Calculated properties

[HSEsol] tetragonal TlSe [I4/mcm]: computed band gap = 0.49 eV; vs experimental value: band gap = 0.74 eV (298 K)
[HSE] HfMoO7Te [P-1]: computed band gap = 4.93 eV
[HSE] BaHgInF7 (barium mercury indium fluoride) [P1]: computed band gap = 4.24 eV
[r²SCAN] Pd6AuCd intermetallic [P-6m2]: computed band gap = 0.00 eV
[r2SCANh] ZrLaN2Cl [P3m1]: computed band gap = 2.62 eV
[r²SCAN] Cs4CuO4 (cesium copper oxide) [C2/m]: computed band gap = 0.37 eV
[GGA-PBE] CoBe4B (cobalt beryllium boride) [F-43m]: computed band gap = 0.00 eV
[vdW-DF-cx] KRhSnBr6 (potassium rhodium tin bromide) [P1]: computed band gap = 1.13 eV
[HSE] Cs3TaTe4 (cesium tantalum telluride) [P-421c]: computed band gap = 2.34 eV
[HSE] Na3YBr6 (sodium yttrium bromide) [R-3]: computed band gap = 5.69 eV
[r2SCAN+U] LiNiO2 (lithium nickel oxide) [P21/c]: computed band gap = 0.64 eV; vs experimental value: LiNiO2 (R-3m): band gap = 0.4 eV (powder)
[r²SCAN] CsCu2Se3 (cesium copper selenide) [Cmcm]: computed band gap = 0.00 eV
[HSE] Cs2TeAt6 [Fm-3m]: computed band gap = 1.14 eV
[HSE] BaPdF4 (barium palladium fluoride) [P42/mmc]: computed band gap = 2.85 eV
[r²SCAN] MnZrF6 [P63/mmc]: computed band gap = 4.11 eV
[GGA-PBE] NiV2Se4 (nickel vanadium selenide) [C2/m]: computed band gap = 0.00 eV
[r²SCAN] LuNi2Si2 [P4/nmm], no spin: computed band gap = 0.00 eV
[HSE] Fe2KAsS2 [Cmcm]: computed band gap = 1.38 eV
[r²SCAN] YRu5Si3B [P4/nmm], no spin: computed band gap = 0.00 eV
[an optimally tuned hybrid with spin-orbit coupling] LiLa2TaO6 (lithium lanthanum tantalum oxide) [R-3]: computed band gap = 6.26 eV
[r2SCAN0] KH2PO3S [Cm]: computed band gap = 7.10 eV
[HSE] NaSnP (sodium tin phosphide) [P63mc]: computed band gap = 1.08 eV; vs experimental value: band gap = 0.95 eV (powder, diffuse reflectance)
[r²SCAN] LiGaS2 (lithium gallium sulfide) [I-42d]: computed band gap = 3.63 eV; vs experimental value: LiGaS2 (orthorhombic Pna21): band gap = 4.15 eV (single crystal, optical absorption)
[HSE] ScInTe3 (scandium indium telluride) [Fddd]: computed band gap = 0.66 eV
[r2SCAN+U] LiMn2O4 (lithium manganese oxide) [Imma]: computed band gap = 0.79 eV; vs experimental value: LiMn2O4 (Fd-3m): band gap = 1.2 eV
[DD-r2SCANH with spin-orbit coupling] NaBiAl2O6 (sodium bismuth aluminum oxide) [R3]: computed band gap = 3.90 eV
[r2SCAN+rVV10] ordered Mg0.5Cd0.5Se [Cmmm]: computed band gap = 2.10 eV
[r²SCAN] Tl4MoO5 (thallium molybdenum oxide) [Cc]: computed band gap = 2.73 eV
[DD-r2SCANH with spin-orbit coupling] CsCuSe4 (cesium copper selenide) [P21]: computed band gap = 2.25 eV
[GGA-PBE] TaMnP (tantalum manganese phosphide) [Pnma]: computed band gap = 0.00 eV
[r²SCAN] Cs3AgO [P63/mmc]: computed band gap = 1.73 eV
[HSE] Li2CdI4 [R3m]: computed band gap = 2.22 eV